wurtzite HgSe(11-20) surface (space group P63mc), 8.7-Å-thick slab by HSE06 => calculated E_g 1.47 eV [expt.: bulk HgSe (F-43m): band gap 0.0 eV (zero-gap material)]
HfSnS4 (space group P-3m1), Al substituting for Hf, 1 in 4 by r2SCAN+rVV10 => energy of substitution 3.65 eV
hafnium zirconium selenide HfZr2Se6 (space group R-3), 2D form, thickness of 4 layers by r2SCAN+D3(BJ) => cleavage energy E_cl 0.36 J m⁻²
MoNi (space group P4/mmm) by SevenNet-l3i5 (machine-learned potential) => C44 112.8 GPa, polycrystalline Poisson's ratio ν (Hill average) 0.405, longitudinal sound speed in the polycrystalline material 6.050 km s⁻¹, aggregate shear-wave velocity V_S 2.422 km s⁻¹, Debye temperature (elastic) 345.9 K
Ta-Ti compound Ta3Ti (space group Fm-3m), neutral H interstitial defect, 32-atom cell, Ti-rich growth conditions by r²SCAN (remark: doubtful: it includes the strain energy of another functional's geometry) => formation enthalpy -0.59 eV
GaAlNAs (space group P3m1), (11-20) surface, 5.3 Å film by PBEsol => mean nearest-neighbour (NN) spacing 2.015 Å, film thickness (nucleus to nucleus) 4.533 Å, closest atom–atom distance 1.828 Å
fluorite CdF2 (space group Fm-3m), neutral vacancy on the Cd sublattice, 24-atom cell, Cd-rich growth conditions by SevenNet-0+D3(BJ) (machine-learned potential) => formation enthalpy 7.30 eV
hafnium tin telluride Hf2SnTe6 (space group P-3m1), substitutional Bi on the Sn site, 1/4 substitution by PBE+D3(BJ) => density of states within about 0.4 eV of the Fermi energy 0.389 states/eV per atom
ordered Ga0.5Al0.5P (space group P3m1), substitutional O on the P site (next to 3 Al and 1 Ga), 1/18 substitution by HSE06 (remark: doubtful) => total spin magnetic moment of the cell 1 Bohr magnetons
Ti2InC (space group P63/mmc), Cd substituting for In, 1 in 8 by LDA (remark: doubtful: it includes the strain energy of another functional's geometry) => energy of substitution 0.61 eV
Al3AsNP (space group P3m1) by PET-OMat-S (machine-learned potential) => mean atomic volume 17.9 Å³ per atom
GeMo3Si5 (space group Fmm2) by r²SCAN => unit cell dimension a 4.557 Å, b 13.67 Å, cell length c 7.878 Å
InSbSe3 (space group R3m), sheet, 2 layers by PBE+D3(BJ) (remark: doubtful) => IP 5.74 eV
ordered In0.5Ga0.375Al0.125N (space group Cm), neutral vacancy on the In sublattice (site 1 of 4), 32-atom simulation cell by PBEsol => total spin magnetic moment of the cell 2.998 Bohr magnetons, largest single-site spin moment (m_max) 0.505 Bohr magnetons
LiNi2Sn (space group Fm-3m) by PBE => unit cell dimension a 6.009 Å, mass per unit volume 7.440 g cm⁻³, mean nearest-neighbour (NN) spacing 2.602 Å, closest atom–atom distance 2.602 Å [expt.: a = 5.963 Å (diffraction)]
4H-S2Sn (space group P63mc), 2D form, thickness of 4 layers by PBE+D3(BJ) => cleavage energy E_cl 0.34 J m⁻²
9R-ZnS (space group R3m), (11-20) surface, 5.6 Å film by LDA => mean nearest-neighbour (NN) spacing 2.242 Å, film thickness (nucleus to nucleus) 4.022 Å, closest atom–atom distance 2.214 Å
CrSiTe3, sheet by PBE => unit cell dimension a 6.834 Å, mean nearest-neighbour (NN) spacing 2.544 Å, z_max − z_min of the atomic positions 3.462 Å, average distance from Te to its 3 nearest neighbors 2.708 Å
cubic La2O3 (space group Ia-3), Lu substituting for La (site 2 of 2), 1 in 16 by PBEsol => energy of substitution -0.03 eV
barium lead zirconium oxide BaPbZr2O6 (space group Pmm2), substitutional F on the O site (4-fold site), 16.7% F doping by PBE => unit cell dimension a 4.188 Å, b 8.424 Å, cell length c 4.335 Å, mean distance between the dopant and its 2 nearest neighbours 2.196 Å, atomic volume change ΔΩ/Ω_0 0.871 %
Li3PSe4(100) surface (space group I-42m), 8.9-Å-thick slab by RPBE+D3 => EA 4.04 eV
A15 V3Si (space group Pm-3n), As substituting for Si, 12.5% As by PBE => total spin magnetic moment of the cell 0.096 Bohr magnetons, largest single-site spin moment (m_max) 0.003 Bohr magnetons
magnesium aluminum boride Mg2AlB6 (space group P6/mmm), neutral vacancy on the B sublattice (site 1 of 2), 36-atom simulation cell by r²SCAN => density of states within about 0.4 eV of the Fermi energy 0.161 states/eV per atom
In2Ga2STe3 (space group P3m1) by r2SCAN+D3(BJ) => ΔH_f -0.48 eV per atom
ordered Ga0.75Al0.25As (space group Amm2), substitutional Ge on the Al site, 1/4 substitution by PBE+D3 => calculated widest DOS gap near the Fermi level E_F 0.254 eV, calculated energy gap between occupied and unoccupied states 0.000 eV [expt.: Ga0.75Al0.25As (alloy, F-43m): band gap 1.81 eV (film, 300 K, direct, reflectivity)]
ordered Ge0.125Si0.875 (space group R3), neutral vacancy on the Si sublattice (site 3 of 3), 32-atom cell, Si-rich growth conditions by PET-MAD-S 1.6 (machine-learned potential) => formation enthalpy 1.99 eV
ordered ZnS0.5Se0.5 (space group P-4m2), neutral antisite Se on the S sublattice, +3% biaxial (001) strain, 32-atom supercell, elemental reference states by LDA (remark: doubtful: it includes the strain energy of another functional's geometry) => formation enthalpy 0.23 eV
InGaSeTe (space group Cm) by LDA => ΔH_f -0.39 eV per atom
Si7CGe6 (space group Cm), Ga substituting for Si (site 3 of 7), 14.3% Ga by LDA => unit cell dimension a 12.56 Å, b 3.705 Å, cell length c 11.58 Å, mean distance between the dopant and its 4 nearest neighbours 2.428 Å, atomic volume change ΔΩ/Ω_0 0.816 %
TaWSi4 (space group Cmmm) by r²SCAN => mean atomic volume 13.9 Å³ per atom
NbWS2Te2 (space group P-6m2), neutral W-on-Te antisite, 24-atom cell by optB88-vdW => density of states within about 0.4 eV of the Fermi energy 0.340 states/eV per atom
cubic perovskite KO3Ta, neutral vacancy on the K sublattice, 35-atom supercell, referenced to the pure elements by PBE => formation enthalpy 4.16 eV